Computed values

Compound & Space group & System & expt. & Functional & Remark & Result \\
\hline
InSiO$_3$ & #162 & -3% uniaxial deformation along [1$\bar{1}$00] & - & HSE06 & - & CBM effective mass 0.35 m0 \\
Co$_2$NiIr$_2$Al$_5$ & #2 & C2/m-type ordering & - & SOGGA11 & - & computed bandgap energy 0.00 eV \\
Ga$_2$Te$_5$ & #87 & +3% axial strain along [100] at fixed cross-section & Ga2Te5 (I4/m): smallest direct gap 1.36 eV (film, optical absorption corrected for scattering) & MS-PBEl & - & computed minimum direct energy gap 1.282 eV \\
Sr$_2$YScAu$_4$Zn$_4$ & #12 & - & - & PET-OMat-S (machine-learned potential) & - & cell volume per atom 22.7 Å3/atom \\
Ti$_3$MoAl$_2$ & #65 & +3% equibiaxial strain in (100), other strain components zero & - & r2SCAN & - & mean NN distance 2.754 Å; shortest bond length from Mo to its first coordination sphere 2.724 Å; longest Mo bond length in the first coordination shell 2.782 Å \\
FeRuPt$_4$Ni$_4$ & #99 & - & - & PET-OMat-S (machine-learned potential) & without LO-TO splitting & ω$_{max}$(Γ) 260 cm⁻¹ \\
Nb2SbO7F & Cmmm & -1.5% biaxial strain in the (001) plane & - & LDA & - & computed bandgap energy 1.44 eV \\
MnPtS$_2$ & #166 & collinear AFM, moments changing sign from one (0001) plane to the next & - & r2SCAN & doubtful: it includes the strain energy of another functional's geometry & ΔE vs. FM start 26.94 meV per Mn atom \\